potassium graphite [P6/mmm, hexagonal]
functional: r2SCAN
highest Γ-point phonon frequency without LO–TO splitting: 1349 cm-1
frequency of the lowest-lying optical mode: 77 cm-1
root-mean-square vibrational frequency: 911 cm-1
observed: KC8 (Fddd): highest zone-centre phonon = 1522 cm⁻¹ (Raman)

intermetallic SrIn4 [I4/mmm, tetragonal]
functional: r2SCAN
highest Γ-point phonon frequency without LO–TO splitting: 178 cm-1
frequency of the lowest-lying optical mode: -26 cm-1

LaNi2H6 (lanthanum nickel hydride) [P6/mmm, hexagonal]
functional: r2SCAN
highest Γ-point phonon frequency without LO–TO splitting: 1471 cm-1
frequency of the lowest-lying optical mode: 130 cm-1
vibrational frequency of hydrogen moving in phase with its own copies: 1157 cm-1

Li2RhGe (lithium rhodium germanide) [Fm-3m, cubic]
functional: r2SCAN
highest Γ-point phonon frequency without LO–TO splitting: 473 cm-1
frequency of the lowest-lying optical mode: 81 cm-1
root-mean-square vibrational frequency: 330 cm-1

PbTaSbO6 [P312]
functional: r2SCAN
highest Γ-point phonon frequency without LO–TO splitting: 731 cm-1
frequency of the most intense Raman mode in the 700–1400 cm⁻¹ range: 731 cm-1
scattering efficiency S of the strongest band at Raman shifts from 700 to 1400 cm⁻¹: 15.9 10⁻⁹ per cm and steradian
total Raman scattering efficiency in the 700–1400 cm⁻¹ range (excluding LO modes): 15.9 10⁻⁹ per cm and steradian
integrated intensity of the strongest Raman peak between 700 and 1400 cm⁻¹ relative to the whole spectrum: 1 %

CsRbMg2H6 (cesium rubidium magnesium hydride) [Fm-3m, cubic]
functional: r2SCAN
highest Γ-point phonon frequency without LO–TO splitting: 1210 cm-1
frequency ω of the phonon with the highest infrared intensity: 599 cm-1
relative contribution of the strongest band to the total infrared intensity: 93 %
IIR of the most intense line: 18379 km/mol per formula unit
total IR intensity per unit volume: 135.25 km/mol per Å³

SrY4As4 (strontium yttrium arsenide) [I4/mmm, tetragonal]
functional: r²SCAN+rVV10
highest Γ-point phonon frequency without LO–TO splitting: 213 cm-1
frequency of the lowest-lying optical mode: 43 cm-1
vibrational frequency of strontium moving in phase with its own copies: 84 cm-1

intermetallic Li8BaAu [Amm2, orthorhombic]
functional: r²SCAN+rVV10
highest Γ-point phonon frequency without LO–TO splitting: 362 cm-1
frequency of the lowest-lying optical mode: 44 cm-1
vibrational frequency of barium moving in phase with its own copies: 62 cm-1